{"compound": "GaNdSb₂", "space_group": "I4̄2d, no. 122", "method": "r²SCAN+rVV10", "volume per atom [Å3/atom]": 26.4}
{"compound": "Nb₁₂O₂₉", "space_group": "C2/m, no. 12", "measured": "volume = 13.96 Å³/atom (diffraction)", "method": "DFT (r2SCAN)", "volume per atom [Å3/atom]": 14.1}
{"compound": "W₄B₃", "space_group": "Pc, no. 7", "method": "DFT (r2SCAN)", "volume per atom [Å3/atom]": 11.4}
{"compound": "AuCa₂N", "space_group": "Cmcm, no. 63", "measured": "volume = 19.89 Å³/atom (diffraction)", "method": "r²SCAN+rVV10", "volume per atom [Å3/atom]": 19.3}
{"compound": "Pt₃Ni₂", "space_group": "P1̄, no. 2", "system": "spin polarization neglected", "method": "DFT (r2SCAN)", "volume per atom [Å3/atom]": 13.5}
{"compound": "Co2Al9", "space_group": "P21/c", "method": "DFT (r2SCAN)", "volume per atom [Å3/atom]": 14.7}
{"compound": "NaGe₂N₃", "space_group": "Cmc2₁, no. 36", "method": "HSE06+D3", "volume per atom [Å3/atom]": 11.8}
{"compound": "Mn₃Hf", "space_group": "P3m1, no. 156", "system": "spin polarization neglected", "method": "DFT (r2SCAN)", "volume per atom [Å3/atom]": 13.0}
{"compound": "Sr2BeO3", "space_group": "C2/c", "method": "DFT (r2SCAN)", "volume per atom [Å3/atom]": 14.7}
{"compound": "ScBr", "space_group": "R3̄m, no. 166", "system": "spin polarization neglected", "method": "r²SCAN+D4", "volume per atom [Å3/atom]": 26.5}
{"compound": "ZnAgZr", "space_group": "P4/nmm, no. 129", "method": "DFT (r2SCAN)", "volume per atom [Å3/atom]": 17.9}
{"compound": "Ca2Pt7GaP3", "space_group": "I-4m2", "method": "DFT (r2SCAN)", "volume per atom [Å3/atom]": 16.8}
{"compound": "Ti₃As₄O₁₂", "space_group": "Ccc2, no. 37", "method": "hybrid DFT (HSE06)", "volume per atom [Å3/atom]": 13.3}
{"compound": "Sc₆N₅H", "space_group": "C2/m, no. 12", "method": "DFT (r2SCAN)", "volume per atom [Å3/atom]": 11.5}
{"compound": "TlCuTe", "space_group": "P-6m2", "method": "r²SCAN+rVV10", "volume per atom [Å3/atom]": 27.3}
{"compound": "MoTi₇Zn₈N₁₆", "space_group": "P1, no. 1", "method": "r²SCANh", "volume per atom [Å3/atom]": 12.0}
{"compound": "Sm₂Se₃O₉", "space_group": "P1̄, no. 2", "method": "r²SCAN+D4", "volume per atom [Å3/atom]": 14.8}
{"compound": "Ga₃Sr₃N₅", "space_group": "C2/c, no. 15", "method": "DFT (r2SCAN)", "volume per atom [Å3/atom]": 15.6}
{"compound": "Ti₂Sr₂O₅", "space_group": "P4/mmm, no. 123", "method": "DFT (r2SCAN)", "volume per atom [Å3/atom]": 13.1}
{"compound": "Mn3Fe2Si3", "space_group": "P63/mcm", "method": "DFT (r2SCAN)", "volume per atom [Å3/atom]": 12.2}
{"compound": "ZnAg₄Si₂S₇", "space_group": "Cc, no. 9", "method": "hybrid DFT (HSE06)", "volume per atom [Å3/atom]": 21.4}
{"compound": "FeMg₇Cu₁₆O₃₂", "space_group": "P1, no. 1", "method": "hybrid DFT (HSE06)", "volume per atom [Å3/atom]": 11.4}
{"compound": "Hf3SiC", "space_group": "Cmcm", "method": "DFT-PBEsol", "volume per atom [Å3/atom]": 16.1}
{"compound": "Al₃PdEr₂", "space_group": "R3̄m, no. 166", "method": "DFT (r2SCAN)", "volume per atom [Å3/atom]": 19.0}
{"compound": "Y₂Si₃O₃N₄ melilite", "method": "hybrid DFT (HSE06)", "volume per atom [Å3/atom]": 11.7}
{"compound": "Mg4ZrN4", "space_group": "P-1", "method": "DFT (r2SCAN)", "volume per atom [Å3/atom]": 12.8}
{"compound": "ZnHg₁₁Cs₁₂Sb₁₂Se₃₆", "space_group": "Cm, no. 8", "method": "HSEsol", "volume per atom [Å3/atom]": 31.6}
{"compound": "BiBr₃", "space_group": "Pnma, no. 62", "system": "spin polarization neglected", "measured": "BiBr3 (C2/m): volume = 36.37 Å³/atom (diffraction)", "method": "DFT (r2SCAN)", "volume per atom [Å3/atom]": 33.9}
{"compound": "BaPt3Si", "space_group": "P4mm", "method": "DFT (r2SCAN)", "volume per atom [Å3/atom]": 19.7}
{"compound": "Ni₃Fe₂", "space_group": "C2/m, no. 12", "method": "r²SCAN+rVV10", "volume per atom [Å3/atom]": 11.0}
{"compound": "Ga₂Ta₅Si", "space_group": "I4/mcm, no. 140", "method": "revTPSS", "volume per atom [Å3/atom]": 16.0}
{"compound": "MnAu", "space_group": "P4/mmm", "method": "DFT (r2SCAN)", "volume per atom [Å3/atom]": 16.4}